First-principles data

compound; symmetry; system; theory; remark; highest zone-center phonon frequency [cm⁻¹]; measured
NbTaS5; Pmn21, no. 31; -; SevenNet-l3i5 (machine-learned potential); "doubtful: it relaxed to a cell whose proportions differ from the given one's by over 8%; without LO-TO splitting"; 559; -
H2ZnO2; -; freestanding sheet, isotropic in-plane strain of +2%; DFT-r2SCAN; without LO-TO splitting; 3858; -
LiHgB2C2; P-3m1; -; MACE-MPA-0 (machine-learned potential); "doubtful: it relaxed to a cell whose proportions differ from the given one's by over 8%; without LO-TO splitting"; 735; -
ordered W0.5Mo0.5Se3; P4/mmm, no. 123; -; PET-OMAD-S (machine-learned potential); without LO-TO splitting; 294; -
TaNb2P3; Fdd2; -; PET-OMAD-S (machine-learned potential); without LO-TO splitting; 395; -
ZrN; Fm-3m, no. 225; at the lattice parameters of NbN; DFT-PBE; without LO-TO splitting; 592; -
Sm-type Li; -; [0001] axis strained by +2%, remaining dimensions unchanged; MEAM (force field); without LO-TO splitting; 219; -
NiO; P42/mmc, no. 131; -; DFT-r2SCAN; without LO-TO splitting; 705; NiO (R-3m): highest zone-centre phonon 398.6 cm⁻¹ (295 K, infrared reflectivity)
hexagonal ZnS; -; -; Stillinger-Weber (force field); without LO-TO splitting; 474; ZnS (F-43m): highest zone-centre phonon 276.9 cm⁻¹ (inelastic neutron scattering at room temperature)
Cu2ZnSiO4; P-3m1; -; MACE-MPA-0 (machine-learned potential); without LO-TO splitting; 665; -
InAuO2; R-3m, no. 166; -; DFT-PBEsol; without LO-TO splitting; 625; -
w-BN; P63mc; -; PET-OMAD-S+D3(BJ) (machine-learned potential); without LO-TO splitting; 1139; BN (hexagonal, AA' stacking, P63/mmc): highest zone-centre phonon 1366 cm⁻¹ (Raman spectroscopy)
TaAl2SbO8; Cm, no. 8; -; DFT-PBEsol; without LO-TO splitting; 945; -
MoTiN2; P-3m1, no. 164; -; RPBE; without LO-TO splitting; 575; -
Al2ScN3; P63mc, no. 186; at the lattice parameters of GaAl2N3; DFT-PBEsol; without LO-TO splitting; 875; -
fluorite-type LuH2; Fm-3m; -0.5% biaxial strain in the (111) plane; DFT-r2SCAN; without LO-TO splitting; 1237; unstrained LuH2 (Fm-3m): highest zone-centre phonon 1200 cm⁻¹ (powder, Raman spectroscopy)